Calculated properties

half-Heusler ZrNiSn in F-43m was studied in r²SCAN0, where its calculated minimum direct band gap equals 2.05 eV. Experimentally, it has a smallest direct gap of 1.0 eV (half-Heusler, single crystal, optical reflectivity with Kramers-Kronig analysis).

CsErZnSe3 in Cmcm was studied in B3LYP (remark: 4f levels left out), where its calculated minimum direct band gap equals 3.43 eV. In experiments on it, the optical gap is 2.56 eV (for the face normal to the 10.9 Å axis, at an unstated temperature, by optical absorption, on a single crystal).

silver aluminum telluride (AgAlTe2) in I-42d, No. 122 (on the r2SCAN+rVV10 structure) was studied in LC-ωPBE, where its calculated minimum direct band gap equals 6.61 eV. Measurements on it find a band gap of 2.3 eV.

Within HSEsol, Cu3SbSe4 in I-42m is found to have a calculated minimum direct band gap of 0.21 eV. When it is measured, the band gap is 0.3 eV (polycrystal, Goldsmid-Sharp thermal gap from the measured Seebeck maximum).